According to PET-OMat-S+D3(BJ) (machine-learned potential), 1T-tin(IV) selenide (P-3m1) ((0001) plane strained biaxially by +2%, remaining dimensions unchanged) has a lowest optical phonon at the zone centre (negative if imaginary) of 114.8 cm⁻¹.
According to PBEsol, InGaNSb (P3m1) (-3% biaxial strain in the (0001) plane) has a calculated band gap of 0.0 eV.
At the WC level, Pd4GeSi3 (P2_1) (remark: doubtful: it includes the strain energy of another functional's geometry) shows an energy of formation of -0.6 eV per atom.
According to rev-vdW-DF2, AlB7P8 (Pmm2) has an energy of formation of 0.1 eV per atom.
At the r²SCAN level, strontium hafnium oxide (SrHfO2) (R3m) shows a density of 6.671 g/cm³ and a lattice constant a of 3.612 Å.
At the LDA level, GaAl2AsSb2 (P3m1) shows a volume of 27 Å³ per atom.
According to GFN1-xTB (tight binding), wurtzite indium(III) phosphide (P6_3mc) (+1% equibiaxial strain in (0001)) has a lowest optical phonon at the zone centre (negative if imaginary) of 47.01 cm⁻¹.
According to PBE+U, vanadium(II) fluoride (P4_2/mnm) (-0.5% equibiaxial strain in (001)) (remark: without LO-TO splitting) has a top optical phonon of 472 cm⁻¹.
According to rev-vdW-DF2, CoPSe3 (R-3) has a volume of 20 Å³ per atom.
At the PET-OMat-S (machine-learned potential) level, Fe3B (Cmcm) shows a bulk modulus of 167 GPa.
According to HSEsol, In3V3N8 (P-6) has a calculated smallest direct gap of 1.648 eV.
At the LAK level, C14 ZrOs2 ((0001) plane strained biaxially by +2.4%, remaining dimensions unchanged) shows a calculated band gap of 0.0 eV. In experiments on unstrained ZrOs2 (P63/mmc), the band gap is 0 eV (a metal, no gap).